Crystal	Symmetry	System	Method	Volume [Å³/atom]	expt.
CuGa₃Sb₂Te₂	No. 115	-	HISS	27.8	-
In₄AlN₅	No. 44	-	HSE06	14.3	-
BaWO₃	No. 221	-	AM05	13.0	-
MgLaCu₂Ge₂	No. 164	-	r2SCAN	18.5	-
WMoO₆	No. 160	uniaxial strain ε = -1% along [0001]	PET-MAD-S 1.6 (machine-learned potential)	14.1	-
Ba₂Zn₂SiAl	No. 187	-	PBEsol	27.2	-
SrCaHf₂O₆	No. 44	-	LDA	12.7	-
Ba2SrCaAu	P4/mmm	-	r²SCAN+SOC	49.6	-
iodine(III) chloride	No. 2	at 4 GPa	PET-OMAD-S+D3(BJ) (machine-learned potential)	23.3	ICl3 (P-1) at ambient pressure: volume = 29.24 Å³/atom (123 K, diffraction)
Be₄SO₃	No. 38	(001)-plane biaxial strain: +2%	PBEsol	9.1	-
MgZn₄S₄Te	No. 1	-	SevenNet-l3i5 (machine-learned potential)	22.5	-
2H-stannic sulfide	No. 164	-	rVV10	23.6	-
ScInOSe₂	No. 129	-	r2SCAN	20.7	-
Ag₂HgGeSe₃Te	No. 8	at 2 GPa	r2SCAN	26.5	-
Sn5Si3	Cm	-	HSE06	28.9	-
FeSb2	I4/mcm	-	r2SCAN	20.5	FeSb2 (Pnnm): volume = 20.32 Å³/atom (diffraction)
V2CuS4	Imm2	at 20 GPa	r2SCAN	14.0	-
NbGaN₂	No. 156	-	rVV10	13.0	-
MgSr₂Zn	No. 225	-	HISS	34.2	-
OsCu₅	No. 65	-	HSE06	12.3	-
Sn₂GeSi	No. 25	-	PBEsol	27.6	-
LiS₈	No. 2	at 3 GPa	rVV10	19.6	-
Sr₂IrNi₂	No. 71	-	PBEsol	20.1	-
RbBiSTe	No. 160	-	LDA	31.7	-